Calculated properties

WC predicts that the $\mathrm{Na_{K}}$ defect in ordered Rb$_{0.5}$K$_{0.5}$MgH$_{3}$ (space group P4/mmm) (substitution level 1/4) has a theoretical width of the largest electronic gap close to E$_{F}$ of 2.285 eV and a theoretical energy gap between occupied and unoccupied states of 2.285 eV. DFT (PBEsol) gives the neutral $\mathrm{P_{Cu}}$ defect in UCu$_{2}$P$_{2}$O$_{10}$ (space group C2/m) (30 atoms/cell) (remark: doubtful: the moment doesn't fit the electron count, so bands are partly filled on this k-mesh) a theoretical width of the largest electronic gap close to E$_{F}$ of 0.394 eV and a theoretical energy gap between occupied and unoccupied states of 0.000 eV. HSE06 hybrid DFT predicts that ordered InCl$_{0.25}$I$_{0.75}$ (space group Cmmm) has a theoretical width of the largest electronic gap close to E$_{F}$ of 1.532 eV and a theoretical energy gap between occupied and unoccupied states of 1.532 eV. r2SCAN+rVV10 predicts that Zn4SSe3 (space group Cm) has a theoretical width of the largest electronic gap close to E$_{F}$ of 1.983 eV and a theoretical energy gap between occupied and unoccupied states of 1.983 eV. HSE06 hybrid DFT gives In3AlAs4 (space group P3m1) a theoretical width of the largest electronic gap close to E$_{F}$ of 0.848 eV and a theoretical energy gap between occupied and unoccupied states of 0.848 eV. HSE06 hybrid DFT predicts that the $\mathrm{Sb_{Se}}$ defect (site 3 of 4) in wurtz-kesterite Li$_{2}$ZnGeSe$_{4}$ (substitution level 1/16) has a theoretical width of the largest electronic gap close to E$_{F}$ of 1.270 eV, a theoretical energy gap between occupied and unoccupied states of 1.270 eV, a total magnetic moment per cell of 1 μ_B and a maximum local spin moment of 0.345 μ_B. In the lab, undoped Li2ZnGeSe4 (monoclinic, Pc) shows a band gap of 2.5 eV (approximate value). mBEEF gives a freestanding sheet of silicon ditelluride a theoretical width of the largest electronic gap close to E$_{F}$ of 2.047 eV and a theoretical energy gap between occupied and unoccupied states of 2.047 eV. AM05 predicts that K$_{2}$As$_{3}$ (space group Fmmm) has a theoretical width of the largest electronic gap close to E$_{F}$ of 0.369 eV and a theoretical energy gap between occupied and unoccupied states of 0.369 eV. HSE06 hybrid DFT predicts that the neutral $\mathrm{v_{Si}}$ defect (site 3 of 4) in ordered Sn$_{0.0625}$Si$_{0.4375}$Ge$_{0.5}$ (space group Amm2) (48 atoms/cell) has a theoretical width of the largest electronic gap close to E$_{F}$ of 0.433 eV and a theoretical energy gap between occupied and unoccupied states of 0.000 eV. r2SCAN+rVV10 gives the $\mathrm{Pb_{V}}$ defect in Cs$_{2}$VBr$_{6}$ (space group Fm-3m) (substitution level 1/4) a theoretical width of the largest electronic gap close to E$_{F}$ of 0.471 eV and a theoretical energy gap between occupied and unoccupied states of 0.000 eV. PBE0 gives the neutral $\mathrm{v_{Sb}}$ defect in ordered GaAs$_{0.6}$Sb$_{0.4}$ (space group Cm) (30 atoms/cell) (remark: doubtful: a hybrid seldom loses a moment, so this one has probably kept a false state from its start) a theoretical width of the largest electronic gap close to E$_{F}$ of 0.766 eV, a theoretical energy gap between occupied and unoccupied states of 0.000 eV, a total magnetic moment per cell of 0.000 μ_B and a maximum local spin moment of 0.000 μ_B. In the lab, GaAs0.6Sb0.4 (alloy, F-43m) shows a band gap of 0.95 eV (298 K, E0 transition; flash-evaporated films and bulk samples, optical measurement). r2SCAN+D3(BJ) gives a neutral Al vacancy (site 1 of 2) in Sc2GaAl2N5 (space group R3m) (40-atom cell) a theoretical width of the largest electronic gap close to E$_{F}$ of 0.994 eV and a theoretical energy gap between occupied and unoccupied states of 0.000 eV. SCAN+rVV10 gives ZnGaAlS$_{4}$ (space group I-4) a theoretical width of the largest electronic gap close to E$_{F}$ of 3.385 eV and a theoretical energy gap between occupied and unoccupied states of 3.385 eV. HSE06 hybrid DFT gives the $\mathrm{Zr_{Cu}}$ defect in copper(I) tetracyanoborate (space group P-43m) (substitution level 1/4) a theoretical width of the largest electronic gap close to E$_{F}$ of 2.539 eV, a total magnetic moment per cell of 1 μ_B and a maximum local spin moment of 0.516 μ_B. DFT (PBEsol) predicts that As substituting for Ge (next to 1 Ge and 3 Si) in SiGe (space group P21/m) (6.25% As) has a theoretical width of the largest electronic gap close to E$_{F}$ of 0.297 eV and a theoretical energy gap between occupied and unoccupied states of 0.000 eV. Measurements on Si0.5Ge0.5 (alloy, amorphous) find an optical gap of 1.43 eV (film, hydrogenated a-Si,Ge:H, about 50 at.% Ge, magnetron sputtered, Tauc plot). HSE06 hybrid DFT predicts that the neutral $\mathrm{H_{i}}$ defect in ordered In$_{0.125}$Al$_{0.875}$P$_{0.125}$As$_{0.875}$ (space group Cm) (32 atoms/cell) has a theoretical width of the largest electronic gap close to E$_{F}$ of 1.590 eV and a theoretical energy gap between occupied and unoccupied states of 0.000 eV. HSE06 hybrid DFT predicts that TlSnBr3 (space group Cmcm) has a theoretical width of the largest electronic gap close to E$_{F}$ of 2.365 eV and a theoretical energy gap between occupied and unoccupied states of 2.365 eV. HSE06 hybrid DFT predicts that the $\mathrm{Au_{Zn}}$ defect in ordered Mg$_{0.25}$Hg$_{0.5}$Zn$_{0.25}$S (space group R3m) (substitution level 1/4) has a theoretical width of the largest electronic gap close to E$_{F}$ of 0.782 eV, a theoretical energy gap between occupied and unoccupied states of 0.089 eV and a maximum local spin moment of 0.302 μ_B. DFT (PBEsol) gives the $\mathrm{Cu_{Mn}}$ defect in cubic perovskite thallium manganese trichloride (substitution level 1/6) a theoretical width of the largest electronic gap close to E$_{F}$ of 0.488 eV and a theoretical energy gap between occupied and unoccupied states of 0.000 eV. M08-SO predicts that Mn2Cr3AlS8 (space group R-3m) has a theoretical width of the largest electronic gap close to E$_{F}$ of 3.782 eV, a theoretical energy gap between occupied and unoccupied states of 3.782 eV and a maximum local spin moment of 4.555 μ_B. r2SCAN+rVV10 gives the $\mathrm{Ca_{Sn}}$ defect in alpha-PbO2-type tin(IV) oxide (space group Pbcn) (substitution level 1/8) a theoretical width of the largest electronic gap close to E$_{F}$ of 1.895 eV and a theoretical energy gap between occupied and unoccupied states of 0.025 eV. When SnO2 (Pbcn) is measured, the band gap is 3.74 eV (film, optical transmission). HSE06 hybrid DFT predicts that the $\mathrm{Ti_{Cr}}$ defect in MgMnCr$_{4}$Se$_{8}$ (space group I-4m2) (substitution level 1/8) (remark: doubtful) has a theoretical width of the largest electronic gap close to E$_{F}$ of 1.259 eV. HSE06 hybrid DFT gives the $\mathrm{In_{Cd}}$ defect in Cd$_{2}$HgS$_{2}$Te (space group I-4m2) (substitution level 1/10) a theoretical width of the largest electronic gap close to E$_{F}$ of 0.818 eV and a theoretical energy gap between occupied and unoccupied states of 0.000 eV. CAM-B3LYP predicts that β-TaNO (space group P21/c) has a theoretical width of the largest electronic gap close to E$_{F}$ of 6.129 eV and a theoretical energy gap between occupied and unoccupied states of 6.129 eV. As measured, it has a band gap of 2.29 eV. HISS gives Co substituting for Al in LiAlTe2 (space group I-42d) (1 in 10) (remark: doubtful) a theoretical width of the largest electronic gap close to E$_{F}$ of 1.508 eV and a theoretical energy gap between occupied and unoccupied states of 1.262 eV. r2SCAN meta-GGA gives the $\mathrm{Bi_{Si}}$ defect (site 1 of 2) in kyanite (Al$_{2}$SiO$_{5}$) (space group P-1) (substitution level 1/4) a theoretical width of the largest electronic gap close to E$_{F}$ of 3.528 eV and a theoretical energy gap between occupied and unoccupied states of 0.514 eV. As measured, undoped Al2SiO5 (kyanite, P-1) has a band gap of 9.4 eV (300 K, normal-incidence specular reflectance). DSH predicts that the neutral $\mathrm{In_{Na}}$ defect (site 3 of 3) in Na$_{3}$InCl$_{6}$ (space group R3) (30 atoms/cell) has a theoretical width of the largest electronic gap close to E$_{F}$ of 4.863 eV and a theoretical energy gap between occupied and unoccupied states of 4.863 eV. rev-vdW-DF2 predicts that a neutral Al vacancy (site 2 of 2) in LiHAlPO5 (space group P-1) (36-atom cell) has a theoretical width of the largest electronic gap close to E$_{F}$ of 5.863 eV and a theoretical energy gap between occupied and unoccupied states of 0.000 eV. HSE06 hybrid DFT gives Sn substituting for I (site 3 of 4) in BaPdI4O12 (space group P1) (8.33% Sn) (remark: doubtful) a theoretical width of the largest electronic gap close to E$_{F}$ of 1.868 eV. Measurements on undoped BaPdI4O12 (P1) find a band gap of 1.97 eV (UV-vis diffuse reflectance). DFT (PBEsol) gives Sb substituting for Bi in Na2AuBi (space group Cmcm) (1 in 8) a theoretical width of the largest electronic gap close to E$_{F}$ of 0.224 eV and a theoretical energy gap between occupied and unoccupied states of 0.224 eV. HSE06 hybrid DFT gives the $\mathrm{Pb_{Al}}$ defect in BeAl$_{2}$SiN$_{4}$ (space group I-42m) (substitution level 1/16) a theoretical width of the largest electronic gap close to E$_{F}$ of 3.059 eV, a theoretical energy gap between occupied and unoccupied states of 1.138 eV, a total magnetic moment per cell of 1 μ_B and a maximum local spin moment of 0.156 μ_B. r2SCAN+rVV10 gives TiGeO4 (space group Cm) a theoretical width of the largest electronic gap close to E$_{F}$ of 2.942 eV and a theoretical energy gap between occupied and unoccupied states of 2.942 eV.